DFT results

1. Hf2ZrTiO8 [P2]: MACE-MPA-0 (machine-learned potential) atomic volume 13.8 A^3/atom
2. Ga5P2As3 [Imm2], (100) surface, 7.9 Å film: PBEsol+D3(BJ) theoretical E_g (direct) 1.074 eV; vs measured: bulk GaAs0.6P0.4 (alloy, F-43m): band gap 1.91 eV (300 K)
3. PSnSr [P4/nmm], (110) slab, film 9.2 angstroms in thickness: LDA density of states within about 0.2 eV of the Fermi energy 0.259 states/eV per atom
4. Ga2Al2PAs3 [P1]: PBE+D3(BJ) theoretical max. energy gap near E_F 1.071 eV, theoretical gap between the highest occupied and lowest unoccupied levels 1.071 eV